DFT results

formula; space group; method; result; lab value
hexagonal Pd2Ge; P-62m; MS2; density of electronic states g(E) within roughly 0.4 eV on either side of the Fermi level 0.215 states/eV per atom; -
tetragonal VMoO5; No. 85; DFT (LDA); "density of electronic states g(E) within roughly 0.4 eV on either side of the Fermi level 0.246 states/eV per atom; spin polarization ratio near the Fermi energy 21.76 %; highest spin moment of any atom 0.396 μB"; ordered moment = 0.41 μB (for V, 2 K, neutron powder diffraction)